{"formula": "Cu3Fe4YO12", "sg": "No. 204", "case": "parallel spin alignment", "expt.": "Cu3Fe4YO12 (Im-3): a = 7.308 Å (300 K, diffraction)", "xc": "DFT-PBEsol", "lattice constant a [Å]": 7.111, "density [g/cm³]": 6.417, "mean distance to the nearest neighbour [Å]": 1.918}
{"formula": "h-BN", "sg": "P63/mmc", "case": "-3% biaxial strain in the (0001) plane", "expt.": "unstrained BN (P63/mmc): volume = 9.04 Å³/atom (diffraction)", "xc": "DFT (LDA)", "volume [Å³/atom]": 8.0}